Calculated properties

[PBE] YFe6Ga2Ge4 [Cmcm]: atomic volume = 14.0 Å^3/atom
[r2SCAN] B1 aluminium arsenide: atomic volume = 18.3 Å^3/atom [lab value: AlAs (F-43m): volume = 22.67 Å³/atom (diffraction)]
[PBE+U] tetragonal Ca1 Gd2 Nd1 Si8 [P-4m2, tetragonal]: atomic volume = 20.3 Å^3/atom
[r2SCAN] trigonal S1 Se2 Te1 Zn4 [P3m1, trigonal], +1% biaxial strain in the (0001) plane: atomic volume = 23.7 Å^3/atom
[GFN1-xTB (tight binding)] monoclinic As1 In2 P1 [Cm, monoclinic], -0.8% biaxial strain in the (001) plane: atomic volume = 27.0 Å^3/atom
[PET-OMAD-S (machine-learned potential)] wurtzite GaN [P63mc], +2% biaxial strain in the (0001) plane: atomic volume = 11.7 Å^3/atom [lab value: unstrained GaN (P63mc): volume = 11.52 Å³/atom (diffraction)]
[PBEsol] rhombohedral Al1 Cd3 In1 O6 [R3m, rhombohedral]: atomic volume = 14.1 Å^3/atom
[r2SCAN] TaNbO5 [P2/m]: atomic volume = 17.2 Å^3/atom
[LDA] tetragonal Ca1 Cu2 Si2 [I4/mmm, tetragonal], at 2 GPa: atomic volume = 15.1 Å^3/atom [lab value: Ca1 Cu2 Si2 (I4/mmm) at ambient pressure: volume = 16.32 Å³/atom (diffraction)]
[PET-OMAD-S (machine-learned potential)] monoclinic Hf5 N8 Nb3 [P2/m, monoclinic], -1.5% uniaxial strain along [100]: atomic volume = 11.0 Å^3/atom
[PBE] orthorhombic Ce1 Pt1 Si2 [Cmcm, orthorhombic], -0.5% biaxial strain in the (100) plane: atomic volume = 18.9 Å^3/atom [lab value: unstrained Ce1 Pt1 Si2 (Cmcm): volume = 18.99 Å³/atom (diffraction)]
[PBE+D3(BJ)] MgSn2ZnO4 [P4/nmm]: atomic volume = 14.7 Å^3/atom
[PBEsol] orthorhombic Hf1 Nb1 O4 [Pmmn, orthorhombic], at 8 GPa: atomic volume = 10.2 Å^3/atom
[r2SCAN] orthorhombic Hf1 Mo2 W2 Zr1 [Imm2, orthorhombic]: atomic volume = 18.2 Å^3/atom
[r2SCAN] B1 neodymium monosulfide: atomic volume = 24.1 Å^3/atom [lab value: volume = 23.03 Å³/atom (diffraction)]
[Tersoff (force field)] SiO2 [P6422], -1% uniaxial strain along [11-20]: atomic volume = 14.2 Å^3/atom [lab value: unstrained SiO2 (P6222): volume = 13.23 Å³/atom (diffraction)]
[PBE] body-centered cubic vanadium metal, at 20 GPa: atomic volume = 12.3 Å^3/atom [lab value: V (Im-3m) at ambient pressure: volume = 13.85 Å³/atom (300 K, diffraction)]
[revTPSS] tetragonal Al2 Bi1 La1 O6 [I-42m, tetragonal]: atomic volume = 10.8 Å^3/atom
[PBEsol] tetragonal Hg1 Sc1 V1 [I4mm, tetragonal] (remark: not the ground state): atomic volume = 18.2 Å^3/atom
[PBE] spinel copper(II) gallate [Fd-3m, cubic]: atomic volume = 10.7 Å^3/atom
[SevenNet-0 (machine-learned potential)] TiSn3Se8 [R-3m]: atomic volume = 26.9 Å^3/atom
[MACE-MPA-0+D3(BJ) (machine-learned potential)] trigonal Ge1 S1 Se1 [P3m1, trigonal]: atomic volume = 21.0 Å^3/atom
[r2SCAN] trigonal Al3 As1 P2 [P-3m1, trigonal], +3% biaxial strain in the (0001) plane: atomic volume = 17.4 Å^3/atom
[PBEsol] trigonal Cd1 O2 Zn1 [P3m1, trigonal]: atomic volume = 14.0 Å^3/atom